monoclinic BaB2S4 (space group Cc)
functional: HSE06 hybrid DFT
calculated smallest direct band-gap energy E_g,dir: 4.00 eV

rhombohedral ordered Na0.8Li0.2F (space group R-3m)
functional: r2SCAN meta-GGA
calculated smallest direct band-gap energy E_g,dir: 7.52 eV

monoclinic Na2HfSe3 (space group C2/m)
functional: HSE06 hybrid DFT
calculated smallest direct band-gap energy E_g,dir: 2.61 eV
mass density: 5.35 g/cm³
formation energy with respect to competing phases: -109 meV/atom

trigonal MgTiS2Cl2 (space group P-3m1)
functional: HSEsol
calculated smallest direct band-gap energy E_g,dir: 1.22 eV
mass density: 2.66 g/cm³
formation energy with respect to competing phases: 23 meV/atom

Na2FeAgAs2 (space group P-4m2)
functional: HSE06 hybrid DFT
calculated smallest direct band-gap energy E_g,dir: 1.03 eV

LiScPb (space group F-43m)
functional: r²SCANh
calculated smallest direct band-gap energy E_g,dir: 1.59 eV
mass density: 5.62 g/cm³

monoclinic Fr2CsScCl6 (space group P2_1/c)
functional: r²SCAN+rVV10
calculated smallest direct band-gap energy E_g,dir: 4.64 eV

monoclinic HfBr4 (hafnium(IV) bromide) (space group P2/c)
functional: HSE06 hybrid DFT
calculated smallest direct band-gap energy E_g,dir: 4.22 eV

Tl2TeBr6 (space group P4/mnc)
functional: HSE06 hybrid DFT
calculated smallest direct band-gap energy E_g,dir: 2.84 eV
measured: optical gap 2.06 eV (optical)

cubic Mg2CrO4 (space group Fd-3m)
functional: DFT (PBE)
calculated smallest direct band-gap energy E_g,dir: 0.90 eV

rhombohedral CsMgH3 (space group R-3m)
functional: HSE06 hybrid DFT
calculated smallest direct band-gap energy E_g,dir: 4.27 eV

LiOCN (space group R3m)
functional: HSE06 hybrid DFT
calculated smallest direct band-gap energy E_g,dir: 6.52 eV

monoclinic HgPt2I6 (space group Pc)
functional: HSE06 hybrid DFT
calculated smallest direct band-gap energy E_g,dir: 2.16 eV

GeAs (space group P63mc)
functional: HSE06 hybrid DFT
calculated smallest direct band-gap energy E_g,dir: 0.69 eV
measured: GeAs (monoclinic layered, C2/m): band gap 0.8 eV (single crystal, 77 K, scanning tunnelling spectroscopy)

CaMgMnN2 (space group P21/m)
functional: HSE06 hybrid DFT
calculated smallest direct band-gap energy E_g,dir: 2.13 eV

NaTl2SbTe4 (space group I-42m)
functional: HSE06 hybrid DFT
calculated smallest direct band-gap energy E_g,dir: 0.52 eV

cubic NaLi2Sb (space group Fm-3m)
functional: r²SCAN+rVV10
calculated smallest direct band-gap energy E_g,dir: 2.47 eV

TiSnS3 (space group Pnma)
functional: HSE06 hybrid DFT
calculated smallest direct band-gap energy E_g,dir: 0.84 eV

trigonal MnFeO2 (space group P-3m1)
functional: r²SCAN+U+rVV10
calculated smallest direct band-gap energy E_g,dir: 1.97 eV

tetragonal ordered CuIn0.5Ga0.5Te2 (space group I-4)
functional: r2SCAN meta-GGA
calculated smallest direct band-gap energy E_g,dir: 0.60 eV
measured: CuIn0.5Ga0.5Te2 (alloy, I-42d): band gap 1.27 eV (film, optical absorption)

rhombohedral Fe3VO6 (space group R32)
functional: r²SCAN+U
calculated smallest direct band-gap energy E_g,dir: 1.04 eV

tetragonal Zn2TiSe4 (space group I-42m)
functional: HSE06+D3
calculated smallest direct band-gap energy E_g,dir: 3.11 eV
mass density: 4.84 g/cm³
formation energy with respect to competing phases: 195 meV/atom

tetragonal Nb2FePdSn2 (space group I-42d)
functional: DFT (PBE)
calculated smallest direct band-gap energy E_g,dir: 0.63 eV

LiBaSeF (space group P4/nmm)
functional: HSE06 hybrid DFT
calculated smallest direct band-gap energy E_g,dir: 4.13 eV

PaF5 (space group P4/nbm)
functional: HSE06 hybrid DFT
calculated smallest direct band-gap energy E_g,dir: 5.46 eV

monoclinic ClO2F (chloryl fluoride) (space group Cm)
functional: HSE06 hybrid DFT
calculated smallest direct band-gap energy E_g,dir: 4.46 eV

hexagonal Na2Se2 (disodium diselenide) (space group P6_3/mmc)
functional: HSE06 hybrid DFT
calculated smallest direct band-gap energy E_g,dir: 1.41 eV

cubic caesium lead chloride (space group Pm-3m)
functional: r2SCAN meta-GGA
calculated smallest direct band-gap energy E_g,dir: 2.46 eV

tetragonal Li5GaO4 (pentalithium gallate) (space group P-42m)
functional: r²SCANh
calculated smallest direct band-gap energy E_g,dir: 5.57 eV
mass density: 3.12 g/cm³
formation energy with respect to competing phases: 123 meV/atom

rorisite (calcium chlorofluoride)
functional: HSE06 hybrid DFT
calculated smallest direct band-gap energy E_g,dir: 7.26 eV

Rb2LiCrI6 (space group P-3m1)
functional: r2SCAN meta-GGA
calculated smallest direct band-gap energy E_g,dir: 1.49 eV

tetragonal Cs2CuAuI6 (space group I4/mmm)
functional: HSE06 hybrid DFT
calculated smallest direct band-gap energy E_g,dir: 1.29 eV